{"compound": "ordered GaSe0.5S0.5", "space_group": "P3m1, no. 156", "system": "nanosheet, 4 layers", "method": "HSE06@PBE", "computed minimum direct energy gap [eV]": 2.057}
{"compound": "CuPt-type In0.5Al0.5P", "method": "HSE03", "computed minimum direct energy gap [eV]": 2.279, "experiment": "In0.5Al0.5P (zincblende random alloy, F-43m): smallest direct gap 2.6 eV (film, low-temperature optical absorption)"}
{"compound": "HfVS4", "space_group": "C2/m", "system": "sheet, 1 layer", "method": "PBE+D3(BJ)", "remark": "doubtful: the k-mesh, or the interpolation on it, may be too coarse", "near-Fermi-level density of states (DOS, window half-width ≈ 0.2 eV) [states/eV per atom]": 0.459}
{"compound": "Ga2Al5As7", "space_group": "P1", "system": "neutral As vacancy (site 2 of 4), 28-atom cell, from the pure elements", "method": "revPBE", "remark": "doubtful: it includes the strain energy of another functional's geometry", "formation energy E_f [eV]": 3.36}
{"compound": "Sn3SSe5", "space_group": "P3m1", "system": "I substituting for S, 1 in 4", "method": "PBE+D3(BJ)", "lattice parameter along the a axis [Å]": 3.826, "c-axis lattice parameter [Å]": 18.38, "average nearest-neighbor distance at the 3-coordinate dopant site [Å]": 3.050, "change in average atomic volume [%]": 2.689}
{"compound": "Ti4Fe3Co", "space_group": "Im-3m, no. 229", "method": "EAM (force field)", "atomic volume [Å³/atom]": 14.1}
{"compound": "carbon", "system": "P(C) center in a sheet, 2.08% P", "method": "PBE", "remark": "doubtful", "work function φ [eV]": 4.24}
{"compound": "silicon(IV) oxide", "space_group": "C2221, no. 20", "method": "PBEsol", "atomic volume [Å³/atom]": 15.3, "experiment": "volume 15.08 Å³/atom (diffraction)"}
{"compound": "Sr4Sb4BiP3", "space_group": "I4mm, no. 107", "method": "LAK", "near-Fermi-level density of states (DOS, window half-width ≈ 0.4 eV) [states/eV per atom]": 0.219}
{"compound": "BN", "space_group": "P-6m2", "system": "sheet, 2 layers", "method": "HSE06", "remark": "doubtful", "electron affinity (EA) [eV]": 0.91, "experiment": "BN (cubic, F-43m): electron affinity -0.3 eV"}
{"compound": "ordered Sc0.25Ga0.5Al0.25N", "space_group": "P3m1, no. 156", "system": "V(Al)^{×} center, 32-atom cell, from the pure elements", "method": "revPBE", "remark": "doubtful: it includes the strain energy of another functional's geometry", "formation energy E_f [eV]": 8.40}
{"compound": "C40 vanadium disilicide", "method": "PBEsol", "near-Fermi-level density of states (DOS, window half-width ≈ 0.2 eV) [states/eV per atom]": 0.584}